Within HSE06@PBE, ordered GaSb0.25As0.5P0.25 in P-42m is found to have a theoretical minimum direct band gap of 0.815 eV. Within HSE06@PBE, ordered Ge1.5Si1.5N4 in P-6 (+2% strain along [0001], no Poisson relaxation) is found to have a theoretical minimum direct band gap of 4.193 eV. Within PBE0, Al6P3As2Sb in P3m1 (lattice parameters set to Ga6P3As2Sb values) is found to have a theoretical minimum direct band gap of 1.837 eV. Within HSE06@PBE, SnSi5C6 in R3 (-0.8% biaxial strain in the (0001) plane) is found to have a theoretical minimum direct band gap of 3.454 eV. Within mBJ, ordered Mg0.5Zn0.5SiO3 in R3 is found to have a theoretical minimum direct band gap of 6.323 eV. Within LDA, SbBN2 in C2/m (-1.2% (100) biaxial strain) (remark: doubtful: the gap is so narrow that the bands may be crossed or inverted) is found to have a theoretical minimum direct band gap of 0.703 eV. sodium metaphosphate in R3m was studied in HSE06@PBE, where its theoretical minimum direct band gap equals 4.986 eV. gallium telluride in R3m was studied in HSE06@PBE, where its theoretical minimum direct band gap equals 0.869 eV. Experimentally, GaTe (P63/mmc) has a smallest direct gap of 1.45 eV (film, optical transmission). Within PBE+D3(BJ), SnMgO2 in P4mm is found to have a theoretical minimum direct band gap of 1.941 eV. cubic BaZrO3 in Pm-3m was studied in B3LYP, where its theoretical minimum direct band gap equals 5.223 eV. As measured, BaZrO3 (Pm-3m) has a smallest direct gap of 5.3 eV (cubic perovskite, Γ-Γ). Zn5SSe2Te2 in Imm2 (-0.8% uniaxial strain along [100]) was studied in GGA-PBEsol, where its theoretical minimum direct band gap equals 0.945 eV. A 2D sheet of ReVS4 (biaxially strained in plane by -1%) was studied in HSE, where its theoretical minimum direct band gap equals 1.984 eV.